Simulation summary

With DD-r2SCANH, we obtain for CsRbBr<sub>2</sub>Cl<sub>4</sub> [R-3m] a theoretical direct gap E<sub>g</sub>,dir of 5.404 eV. With DD-r2SCANH, we obtain for C<sub>4</sub>H<sub>9</sub>PO<sub>4</sub>Te [Pc] a theoretical direct gap E<sub>g</sub>,dir of 5.880 eV. Calculations on ZnY<sub>2</sub>SnN<sub>4</sub> [I-42m] with GW (G₀W₀@r2SCAN) yield a theoretical direct gap E<sub>g</sub>,dir of 2.552 eV. Calculations on In4Al3P5As2 [R3m] with r²SCAN yield a theoretical direct gap E<sub>g</sub>,dir of 1.381 eV. With r2SCAN+rVV10, we obtain for LaInCdTeSe<sub>2</sub> [Pm] a theoretical direct gap E<sub>g</sub>,dir of 1.440 eV. With r²SCAN, we obtain for Li<sub>7</sub>TaO<sub>6</sub> [R3] (-0.5% equibiaxial strain in (10-10)) a theoretical direct gap E<sub>g</sub>,dir of 5.211 eV. With HSE12, we obtain for TiNBr [R-3m] (+0.75% equibiaxial strain in (0001)) a theoretical direct gap E<sub>g</sub>,dir of 2.696 eV. With HSE06, we obtain for CsAgCdTe<sub>2</sub> [I-4m2] a theoretical direct gap E<sub>g</sub>,dir of 1.789 eV and a median ħω of optical transitions of 5.264 eV. With LDA, we obtain for Cs<sub>3</sub>SF [Pm-3m] a theoretical direct gap E<sub>g</sub>,dir of 2.304 eV. With rVV10, we obtain for C<sub>10</sub>H<sub>6</sub>Te<sub>2</sub> [P-1] a theoretical direct gap E<sub>g</sub>,dir of 1.925 eV. Calculations on InAlPSb [P3m1] with HSE06 yield a theoretical direct gap E<sub>g</sub>,dir of 0.592 eV. With PBEsol, we obtain for SrTaCl7 [P21/m] a theoretical direct gap E<sub>g</sub>,dir of 2.308 eV. Calculations on Cd3HgS4 [R3m] (+2% biaxial strain in the (11-20) plane) with HSE06 yield a theoretical direct gap E<sub>g</sub>,dir of 1.333 eV and a median ħω of optical transitions of 6.320 eV. Calculations on C<sub>4</sub>H<sub>3</sub>F<sub>2</sub>N [Pbca] (under 3 GPa pressure) with LDA yield a theoretical direct gap E<sub>g</sub>,dir of 2.970 eV. As measured, TiS3 (P21/m) has a band gap of 0.9 eV (77 K, photocurrent spectroscopy) and a hole mass of 0.95 m_e (along b, nano-ARPES). With HSE06+D3, we obtain for TiS3 [P21/m] a theoretical direct gap E<sub>g</sub>,dir of 1.078 eV and a hole effective mass m<sub>h</sub>* harmonically averaged over directions of 0.639 m_0. With PBE0-1/3, we obtain for Li<sub>12</sub>As<sub>2</sub>BiP [Imm2] (uniaxial strain ∥ [010]: -1.2%) a theoretical direct gap E<sub>g</sub>,dir of 2.978 eV. Calculations on MgZrIrAl [F-43m] with HSEsol yield a theoretical direct gap E<sub>g</sub>,dir of 2.047 eV and a hole effective mass m<sub>h</sub>* harmonically averaged over directions of 0.558 m_0. With HSE06+D3(BJ), we obtain for C<sub>10</sub>H<sub>16</sub>O<sub>5</sub> [P1] a theoretical direct gap E<sub>g</sub>,dir of 7.244 eV. When unstrained BaS (phase not stated) is measured, the smallest direct gap is 3.94 eV (2 K, at X). With PBEsol+SOC, we obtain for BaS [P6<sub>3</sub>/mmc] (+2.25% shear deformation between [0001] and [11-20]) a theoretical direct gap E<sub>g</sub>,dir of 2.065 eV. With SCAN0, we obtain for CsClF6 [R-3m] a theoretical direct gap E<sub>g</sub>,dir of 5.591 eV and a median ħω of optical transitions of 9.320 eV. With HSE06, we obtain for NaLiHgTe<sub>2</sub> [I-4m2] a theoretical direct gap E<sub>g</sub>,dir of 1.033 eV. With MN15-L, we obtain for InNbO4 [P2/c] (+1.5% uniaxial strain along [010]) a theoretical direct gap E<sub>g</sub>,dir of 4.102 eV. With PBE0, we obtain for C<sub>4</sub>H<sub>6</sub>N<sub>6</sub>O<sub>3</sub> [C2/c] a theoretical direct gap E<sub>g</sub>,dir of 4.201 eV. With HSE06, we obtain for HgCd3TeSe3 [R3m] a theoretical direct gap E<sub>g</sub>,dir of 0.939 eV and a hole effective mass m<sub>h</sub>* harmonically averaged over directions of 0.227 m_0.